Computed values

CsRbSnBr3I3 (C2) by PBEsol => calculated E_gap 0.3 eV
tetragonal hafnia by HSEsol => calculated E_gap 6.2 eV [measured: HfO2 (phase not stated): band gap 6.0 eV (gate oxide)]
Sc4AlInN6 (Cmmm) by HSE06 => calculated E_gap 1.5 eV
gamma-indium monoselenide (R3m), two-dimensional (2D) nanosheet, N = 2 layers by HSE06@PBE => calculated E_gap 1.6 eV [measured: InSe (gamma, layered, R3m): optical gap 1.9 eV (few layers, 2 layers, photoluminescence)]
Ni2CuZn (Fm-3m), (110) surface, 6.1 Å film by PBEsol => calculated E_gap 0.0 eV
Hf2SnPbSi4O16 (Imm2) by LAK => calculated E_gap 1.9 eV
Co2PtAl (Pmmm) by PBEsol => calculated E_gap 0.0 eV
β-gallium selenide (P63/mmc) by LAK => calculated E_gap 1.5 eV [measured: band gap 2.04 eV (hexagonal)]
InGaAl4N6 (Cm) by HSE06@PBE => calculated E_gap 3.7 eV
HfSn3Se6S2, sheet by r2SCAN => calculated E_gap 0.6 eV
BiInSe3 (R3m), two-dimensional (2D) nanosheet, thickness 1 layer by LDA => calculated E_gap 1.0 eV [measured: BiInSe3 (alloy, R-3m): band gap 0.85 eV (film, optical)]
γ-copper(I) bromide by PBE+SOC => calculated E_gap 0.4 eV [measured: band gap 2.98 eV (zincblende)]